## SrBa2Si6N2O12 (P3), under 6 GPa
GLLB-SC results
theoretical min. direct gap: 8.677 eV

## GaIn2N2As (Imm2)
MACE-MPA-0 (machine-learned potential) results
wavenumber of the lowest-lying optical phonon at the Brillouin zone centre (negative if imaginary): 86.38 cm^-1

## Bi2O3 (P-3m1)
SevenNet-0 (machine-learned potential) results
volume per atom: 15.7 Å³/atom
experiment: Bi2O3 (P-421c): volume = 16.88 Å³/atom (diffraction)

## PtNi4Zn5 (C2/m)
PET-OMat-S (machine-learned potential) results
bulk modulus B0: 152 GPa

## CrAuO2 (C2/m)
GGA-PBEsol results
electron effective mass m*: 0.85 m_e

## InGa2P3 (R3), at 3 GPa
revPBE results
reciprocal of the direction-averaged inverse hole effective mass: 0.218 m_e

## Li2GaAlTe4 (I-4)
GGA-PBE results
electron effective mass m*: 0.54 m_e

## Mo2ZrN3 (P-3m1), -2% biaxial strain in the (0001) plane
PET-MAD-S 1.6 (machine-learned potential) results
strain energy Es: 16.26 meV atom⁻¹
mean biaxial stress (tension positive): -12.47 GPa

## MoWNbC3 (P-6m2), P-6m2 ordering, 14% unlike pairs
DFT-LDA results
remark: doubtful: it includes the strain energy of another functional's geometry
total-energy difference E − E(ordered P3m1): 2.982 meV atom⁻¹

## ScIn4SbAs5N (P3m1)
PET-OMat-S (machine-learned potential) results
volume per atom: 28.1 Å³/atom

## XA-type AlCoCr2
DFT-LDA results
remark: doubtful
average DOS within approximately ±0.2 eV of the Fermi level: 0.871 states/eV per atom
mean Fermi velocity ⟨vF⟩: 1.621 10⁵ m/s

## Hf2GeSiTe2 (P-4m2), +3% biaxial strain in (001), no Poisson relaxation
PET-MAD-S 1.6 (machine-learned potential) results
remark: doubtful: it relaxed to a cell whose proportions differ from the given one's by over 8%
strain energy Es: 24.31 meV atom⁻¹
mean biaxial stress (tension positive): 5.312 GPa

## NiCo4Fe (P3m1), +1% isotropic strain within the (0001) plane
r²SCAN results
average DOS within approximately ±0.2 eV of the Fermi level: 0.662 states/eV per atom
spin polarisation of the electronic states near the Fermi level: -61.62 %
largest local magnetic moment (spin contribution): 2.728 Bohr magnetons

## Sr2CoWS6 (Fm-3m), at 8 GPa
DFT-LDA results
largest local magnetic moment (spin contribution): 0.427 Bohr magnetons

## Ga5Al3As8 (P3m1), P3m1 order with 12% unlike pairs
GFN1-xTB (tight binding) results
volume per atom: 23.1 Å³/atom

## wurtzite GaAs (P63mc)
GFN1-xTB (tight binding) results
volume per atom: 24.1 Å³/atom
experiment: GaAs (F-43m): volume = 22.59 Å³/atom (diffraction)

## NaAgHgTe2 (P-4m2)
AM05 results
formation energy from the elements: -0.27 eV/atom

## B2 WMo (Pm-3m)
PET-OMat-S (machine-learned potential) results
formation energy from the elements: -0.01 eV/atom

## BaF2 (Fm-3m), cell parameters taken from SrF2
HSE results
theoretical min. direct gap: 9.596 eV
experiment: unstrained BaF2 (fluorite, Fm-3m): smallest direct gap = 11.0 eV (single crystal, Γ15-Γ1 interband transition, above exciton peak, reflection spectra)

## HfTi2NiSi4 (Pm)
PET-OMat-S (machine-learned potential) results
bulk modulus B0: 116 GPa

## NbTaLi2O6 (C2), uniaxial strain ε = +1% along [010]
GGA-PBEsol results
volume per atom: 12.0 Å³/atom

## PdAu (I4/mmm)
SCAN results
remark: doubtful: the average over energy may be far from the value at the Fermi level itself, and can even change the other way
average DOS within approximately ±0.4 eV of the Fermi level: 0.728 states/eV per atom

## BiNaSeTe (P3m1)
GGA-PBEsol results
formation energy from the elements: -0.40 eV/atom

## InScN2 (P4/mmm), under 6 GPa
SevenNet-0 (machine-learned potential) results
arithmetic mean of the Voigt and Reuss shear moduli: 96.94 GPa
isotropic Young's modulus in the Voigt–Reuss–Hill (VRH) scheme: 251.5 GPa
second-order elastic constant C11: 341.7 GPa
second-order elastic constant C12: 120.8 GPa
second-order elastic constant C13: 149.3 GPa
second-order elastic constant C33: 336.9 GPa